Simulation summary

Formula  Space group  System  measured  Theory  Mean atomic volume [Å³ per atom]
Ta2SiGe  Pmm2  [010] axis strained uniaxially by +0.5%  -  PET-OMAD-S (machine-learned potential)  16
MnO2  P42nm  -  MnO2 (P42/mnm): volume = 9.26 Å³/atom (diffraction)  r2SCAN  9
AsF5  I4/m  (001) biaxial strain, ε = -0.8%  unstrained AsF5 (P63/mmc): volume = 15.42 Å³/atom (diffraction)  LDA  12
SnSi7  P-43m  (001) biaxial strain, ε = -0.5%  -  GFN1-xTB (tight binding)  23
HfZr3Se8  P1  -  -  GFN1-xTB (tight binding)  24
Sr2ZrTiO6  I4/m  [001] axis strained uniaxially by -1%  -  PET-MAD-S 1.6 (machine-learned potential)  13
YBiAl2O6  I-42m  -  -  SevenNet-l3i5 (machine-learned potential)  11
LaLuO3  C2/m  -  -  MACE-MPA-0+D3(BJ) (machine-learned potential)  14